Simulation summary

1. ferroelectric LiTaO3 (space group R3c), +3% uniaxial strain along [0001], other dimensions held: r²SCAN computed direct gap E_g,dir 4.275 eV [experimental value: unstrained LiTaO3 (R3c): smallest direct gap = 4.9 eV (298 K)]
2. Cu2Bi2O2SSe (space group No. 99): vdW-DF2 computed direct gap E_g,dir 0.289 eV [experimental value: BiCuOS0.5Se0.5 (alloy, P4/nmm): band gap = 0.89 eV (infrared diffuse reflectance)]
3. ZnCd2C3N6 (space group No. 12), +2% biaxial strain in (010), no Poisson relaxation: r²SCAN computed direct gap E_g,dir 2.718 eV
4. BaAu2SiTe3Se (space group P1), +1.6% uniaxial strain along [100]: GW (G0W0 from HSE06) computed direct gap E_g,dir 1.710 eV
5. AlB2N3 (space group Cmc21), at 8 GPa: GW (G0W0 from r2SCAN) computed direct gap E_g,dir 6.535 eV
6. Ca2SSe (space group No. 160): DD-PBE0 computed direct gap E_g,dir 4.109 eV
7. Mg3CdO4 (space group No. 156): HSE computed direct gap E_g,dir 2.485 eV
8. Hg6SeSTe4 (space group No. 5): DD-RSH-CAM+SOC computed direct gap E_g,dir 1.478 eV
9. BaTl2Se4 (space group No. 66): DFT-LDA computed direct gap E_g,dir 1.093 eV
10. InB3N4 (space group No. 215), under 6 GPa pressure: M06-SX computed direct gap E_g,dir 5.062 eV
11. CsIrSe2 (space group R3m): revPBE0 computed direct gap E_g,dir 2.909 eV
12. RbBiSTe (space group No. 160): DD-RSH-CAM computed direct gap E_g,dir 2.170 eV